Computed values

| formula | space group | functional | result | experimental value |
|---|---|---|---|---|
| rock-salt YbS | Fm-3m, no. 225 | BLYP | formation energy -2.14 eV per atom | formation enthalpy -97.9 kcal/mol, or -2.12 eV/atom (298 K) |
| Mg3Al2Si3O12 | Ia-3d | vdW-DF3-opt2 | unit-cell edge length a 11.496 Å | a = 11.459 Å (298 K, X-ray powder diffraction at 25 °C) |